DFT results

Cl4 Pb1 Rb2 (C2/m, No. 12); HSE06 (remark: doubtful: it relaxed to a cell whose proportions differ from the given one's by over 8%); calculated smallest direct gap 4.464 eV
Cu3 K2 P2 Rb1 (R-3m, No. 166), +2.25% uniaxial strain along [11-20], other dimensions held; PBE0; calculated smallest direct gap 2.796 eV; elastic strain energy 1.588 meV atom⁻¹; tension-positive uniaxial stress 0.899 GPa
CsGeBiCl6 (P312), on the lattice of CsGeBiBr6; HSE06; calculated smallest direct gap 3.865 eV
Bi2 O6 Pb1 (P-31m, No. 162); HSE06; calculated smallest direct gap 1.788 eV
Ga7AlTe3Se5 (P3m1), -0.75% biaxial strain in the (0001) plane; r2SCAN; calculated smallest direct gap 1.231 eV
Cd1 Se1 Te4 Zn4 (Imm2, No. 44); PBEsol; calculated smallest direct gap 0.987 eV
carbon disulfide (P42/mnm, No. 136); PBEsol0; calculated smallest direct gap 4.778 eV
ordered MgS0.5Se0.5 (P3m1, No. 156); GW (G0W0 from PBE); calculated smallest direct gap 4.467 eV
MgTiO3 (Cmcm); EV93; calculated smallest direct gap 2.317 eV; vs experiment: MgTiO3 (geikielite, R-3): band gap = 3.7 eV
cadmium ferrite (Imma, No. 74); HSE03; calculated smallest direct gap 2.317 eV; Hill-averaged shear modulus GH 65.73 GPa; E_VRH 175.4 GPa; largest single-site spin moment (m_max) 4.116 μB; Hill-averaged Poisson ratio 0.334; longitudinal wave velocity of the polycrystalline aggregate 6.709 km s⁻¹; vs experiment: CdFe2O4 (alloy, Fd-3m): smallest direct gap = 2.1 eV (film, 130 nm, optical absorption)
B2 Ba1 Ga2 O7 (Cmcm, No. 63); HSE06; calculated smallest direct gap 6.042 eV
Cu4 Pb1 S4 Se2 Si1 (Cm, No. 8), -3.6% biaxial strain in the (001) plane; HISS (remark: doubtful); calculated smallest direct gap 0.331 eV
In1 S3 Sb3 Te3 (Pm, No. 6), on the lattice of BiSb3S3Te3; GW (G0W0 from r2SCAN); calculated smallest direct gap 0.896 eV
Br4 Cl2 Na2 Se1 (I4/m, No. 87); HSE06; calculated smallest direct gap 3.293 eV; hole conductivity effective mass (directional harmonic mean) 1.898 m_0
Li2HfBr6 (P-31m); LDA+SOC; calculated smallest direct gap 2.828 eV
stannite-type Cu2HgSnSe4, +1% biaxial strain in the (001) plane; HSE06; calculated smallest direct gap 0.257 eV; vs experiment: unstrained Cu2HgSnSe4 (tetragonal, I-42m): band gap = 0.17 eV
Bi2O2Te (I4/mmm), +4.5% shear strain between [100] and [001]; HSE12s; calculated smallest direct gap 1.672 eV
C3S2 (Cmce), +3% shear strain between [100] and [010]; PBE0; calculated smallest direct gap 3.627 eV
Ba1 O6 Sr1 Zr2 (Amm2, No. 38), +2% biaxial strain in the (100) plane, other dimensions held; HSE06@PBE; calculated smallest direct gap 5.541 eV
C8H6Se2 (P21/c, No. 14), at 6 GPa; HISS; calculated smallest direct gap 3.200 eV
carbon tetrabromide (I-42m, No. 121); evGW@r2SCAN; calculated smallest direct gap 6.862 eV; median optical transition energy 13.81 eV
Se2 Sr2 Te1 (I4/mmm, No. 139); HSE06; calculated smallest direct gap 2.127 eV; median optical transition energy 4.988 eV
cubic Mn3B7O13Br, spins 120° order; HSE06; calculated smallest direct gap 4.795 eV; largest single-site spin moment (m_max) 4.602 μB; relative total energy (ferromagnetic start = 0) -0.663 meV per Mn atom
Al2 As2 Ga3 Sb3 (I-4m2, No. 119); HSE06; calculated smallest direct gap 0.958 eV